Simulation summary

## vacancy-ordered double perovskite Cs2PtI6(1 1 1) slab, film thickness 6.5 Å
PBEsol results
calculated smallest direct gap: 0.970 eV
experimental value: bulk Cs2PtI6 (Fm-3m): optical gap 1.3 eV (powder, UV-vis-NIR with integrating sphere)